Simulation summary

Q: What does PBE give for SnZrSr2O6 (I4/m, no. 87)?
A: The V/N is 14 Å³ per atom.

Task: estimate the PBE result for In2Ni3Cu (P-6m2, no. 187).
Answer: V/N 16 Å³ per atom

Task: estimate the PET-OMat-S (machine-learned potential) result for RbO3Cl (R3m, no. 160) (+1.6% uniaxial strain along [1-100]).
Answer: V/N 20 Å³ per atom
In experiments on unstrained RbO3Cl (R3m), the volume is 17.51 Å³/atom (diffraction).

Task: estimate the optB88-vdW result for Ge2S3Te (P3m1, no. 156).
Answer: V/N 23 Å³ per atom

Q: What does PET-OMAD-S (machine-learned potential) give for NbTaP2 (Pmm2, no. 25)?
A: The V/N is 16 Å³ per atom.

Q: What does PBE+D3(BJ) give for PtSSe (C2/m, no. 12) (-2.4% biaxial strain in the (001) plane)?
A: The V/N is 18 Å³ per atom.

Q: What does optB88-vdW give for HfTiSr2O6 (P4/mmm, no. 123) (at 4.5 GPa)?
A: The V/N is 13 Å³ per atom.

Q: What does PBEsol give for BaMnO3 (P63cm)?
A: The V/N is 14 Å³ per atom.
Experimentally, it has a volume of 13.46 Å³/atom (diffraction).

Q: What does PBE give for SnSiO4 (I41md, no. 109)?
A: The V/N is 10 Å³ per atom.

Q: What does SevenNet-0 (machine-learned potential) give for fluorite-type nickel disilicide (at 6 GPa)?
A: The V/N is 13 Å³ per atom.
Measurements on NiSi2 (Fm-3m) at ambient pressure find a volume of 13.17 Å³/atom (diffraction).

Task: estimate the PET-OMAD-S (machine-learned potential) result for delafossite CuLaO2.
Answer: V/N 18 Å³ per atom
Experimentally, CuLaO2 (R-3m) has a volume of 18.10 Å³/atom (diffraction).

Q: What does PBE+D3(BJ) give for Ga3P2As (Imm2, no. 44)?
A: The V/N is 21 Å³ per atom.